First-principles data

Crystal & Symmetry & System & Theory & Remark & Result & experimental value \\
\hline
MnCO3 & P2/c & spins 120° spiral & HSE & - & theoretical electronic band gap 4.84 eV & - \\
Cu$_{2}$MoSe$_{4}$ (copper molybdenum selenide) & I-42m & - & r²SCAN & - & CBM effective mass 1.22 mₑ & - \\
intermetallic Hf$_{2}$CrMn & Fm-3m & -3% [111] uniaxial strain & MACE-MPA-0 (machine-learned potential) & - & V/N 16.1 Å³ per atom & - \\
intermetallic MnAl & Pm-3m & moments aligned in the same direction & PBEsol+SOC & - & net spin moment 0.94 μB/atom & - \\
rhombohedral perovskite lanthanum chromite & - & +3% biaxial strain in the (10-10) plane & GGA-PBEsol & - & V/N 11.6 Å³ per atom & unstrained LaCrO3 (R-3c): volume = 11.79 Å³/atom (diffraction) \\
Hf$_{2}$OBr$_{5}$ & I4/mmm & - & GGA-PBEsol & - & formation energy per atom -1.67 eV/atom & - \\
Nb2PtCo3 & R-3m & +2% uniaxial strain along [1-100] & MS1 & - & density of states N(E) averaged over approximately E$_{F}$ ± 0.2 eV 1.214 states/eV per atom & - \\
intermetallic Ni$_{7}$Pd$_{9}$ & I4/mmm & - & MACE-MPA-0 (machine-learned potential) & - & bulk modulus B 168 GPa & - \\
ordered Tl$_{2}$CSe$_{0.5}$S$_{2.5}$ & C2 & - & LDA & doubtful: it includes the strain energy of another functional's geometry & formation energy per atom -0.02 eV/atom & - \\
NaGaW$_{2}$O$_{8}$ (sodium gallium tungsten oxide) & P-3m1 & - & GGA-PBEsol & - & formation energy per atom -2.08 eV/atom & - \\
C$_{5}$H$_{5}$FAtN & P2$_{1}$/m & - & r²SCAN+D3(BJ) & doubtful & hole effective mass (harmonic mean over directions) 2.029 mₑ & - \\
intermetallic FeSn$_{4}$ & P4/mcc & (001) biaxial strain, ε = +1% & r²SCAN & doubtful & density of states N(E) averaged over approximately E$_{F}$ ± 0.2 eV 0.437 states/eV per atom; strain energy E$_{s}$ 2.793 meV per atom; half-trace of the in-plane stress tensor (compression negative) 1.928 GPa & - \\